Simulation summary

formula; symmetry; system; measured; theory; mean atomic volume [Å^3/atom]
Mg2V4CN; P-3m1; -; -; SCAN; 13
chalcopyrite CuBS2; -; -; -; DFT (LDA); 13
Ni3PdGa8; Pm-3m; -; -; DFT-r2SCAN; 15
ScCo3B2; P6/mmm; under uniaxial strain of +1% in the [11-20] direction; unstrained ScCo3B2 (P6/mmm): volume 10.27 Å³/atom (diffraction); DFT (LDA); 10
In3BN3P; P3m1; -; -; HISS; 14
MgAg6Al; P4/mmm; -; -; rev-vdW-DF2; 17
CoNiGe4; R-3m; at p = 5 GPa; -; DFT-PBEsol; 14
ordered Pb2CdSe2.5Te0.5; P-3m1; -; -; BEEF-vdW; 30
MgZrZn; P4/nmm; -; -; DFT (LDA); 18
4H-SnS2; -; -; -; HSE06+D3; 23
LiCa2AgBr6; R3; under uniaxial strain of +4.5% in the [1-100] direction; -; PBEsol+D3; 27
Sn3C; P63mc; -; -; OFR2; 23
HgTe; P42/mnm; -; HgTe (F-43m): volume 33.50 Å³/atom (diffraction); Stillinger-Weber (force field); 36
Au3AlRh2S6; C2/m; -; -; PET-OMAD-S (machine-learned potential); 19
Zr3S2SeTe3; Cm; at 6 GPa; -; rVV10; 25
CaCdGa3; I-4m2; -; -; HSE12; 21
alpha-RbN3; I4/mcm; -; -; PET-MAD-S 1.6 (machine-learned potential); 19
YRhH6; R-3m; -; -; DFT-r2SCAN; 8
ordered BeSe0.5S0.5; Imma; -; -; HSE06+D3; 17
Mg2YAs2; P-3m1; -; -; MS-PBEl; 23
ordered Cd0.6Hg0.4Se; I-4m2; under uniaxial strain of +1% in the [100] direction; -; HSE12; 29
Li3LaBi2; P-3m1; -; volume 24.06 Å³/atom (200 K, diffraction); DFT-PBEsol; 24
MgVGe; P4/nmm; -; -; DFT (LDA); 16
Rb2ZrBr6; Fm-3m; -; -; PET-MAD-S 1.6 (machine-learned potential); 34